* AsBrCoMn (P3m1, no. 156), under 4 GPa pressure: PBEsol a 3.415 Å, unit cell dimension c 6.076 Å, crystal density 7.271 g cm⁻³, ⟨dNN⟩ 2.406 Å, Co-site bond length averaged over the 7 nearest neighbours 2.474 Å
* CsCl-type LiPb: r2SCAN+D3(BJ) density of electronic states g(E) within roughly 0.2 eV on either side of the Fermi level 0.319 states/eV per atom, mean Fermi speed 15.03 10⁵ m/s, Voigt–Reuss–Hill shear modulus 13.30 GPa, modulus of elasticity (Hill average) 35.85 GPa, elastic stiffness coefficient c11 49.87 GPa, elastic stiffness coefficient c12 33.70 GPa
* body-centered cubic Au: revPBE average volume per atom 18.3 Å3/atom [observed: Au (Fm-3m): volume = 16.88 Å³/atom (293 K, diffraction)]
* ordered Sn₀.₅Si₀.₅O₂ (P2₁, no. 4), under 1.5 GPa pressure: RPBE+D3 effective mass of electrons 0.56 m₀
* Al₄Mo₆Nb₅Ta (C2, no. 5), biaxially strained by +1.2% in the (001) plane: PBE E(ε) − E(0) 5.273 meV per atom, average in-plane normal stress (+ tensile, − compressive) 4.535 GPa
* CuGaAsBr (I212121): HSE06 calculated band gap 1.00 eV
* GeMgN₂ (P3m1, no. 156): SevenNet-l3i5 (machine-learned potential) Voigt–Reuss–Hill shear modulus 64.61 GPa, modulus of elasticity (Hill average) 167.4 GPa, elastic stiffness coefficient c11 239.0 GPa, elastic stiffness coefficient c12 110.5 GPa, elastic stiffness coefficient c13 70.53 GPa, elastic stiffness coefficient c33 248.9 GPa
* rutile F₂Zn (P4₂/mnm, no. 136): PBE Voigt–Reuss–Hill shear modulus 32.37 GPa, modulus of elasticity (Hill average) 86.93 GPa, elastic stiffness coefficient c11 103.4 GPa, elastic stiffness coefficient c12 75.96 GPa, elastic stiffness coefficient c13 80.62 GPa [observed: shear modulus = 39.4 GPa, C11 = 125.5 GPa, C12 = 91.8 GPa, C13 = 83 GPa]
* S₂Zr, freestanding sheet: HSEsol CBM depth below vacuum 5.12 eV
* Se₃Zr, freestanding sheet, under an in-plane biaxial strain of -0.8%: PBEsol ⟨dNN⟩ 2.551 Å, vertical distance between the top and bottom atoms 6.193 Å, smallest first-neighbour distance of zirconium 2.723 Å, maximum first-shell Zr–neighbour separation r_max 2.826 Å
* Hg₂Te₃Zn (C2, no. 5): LDA effective mass of electrons 0.23 m₀
* ErGa₂Ni₃ (P6̄2m, no. 189): PBE ΔEf -0.56 eV per atom
* TiTaO4 (Cmmm), -1% biaxial strain in the (100) plane: SevenNet-0 (machine-learned potential) E(ε) − E(0) 3.166 meV per atom, average in-plane normal stress (+ tensile, − compressive) -4.527 GPa
* LiS₂V (C2/m, no. 12): PBEsol density of electronic states g(E) within roughly 0.4 eV on either side of the Fermi level 0.557 states/eV per atom, maximum site-projected spin moment 1.040 μB
* BaI₃Rb (Pnma, no. 62), at the lattice parameters of RbPbI₃: B3LYP calculated band gap 4.67 eV
* Si2GeSn (P-4m2), +1.6% uniaxial strain along [110], other dimensions held: GFN1-xTB (tight binding) E(ε) − E(0) 2.025 meV per atom, σ (uniaxial, tension positive) 1.641 GPa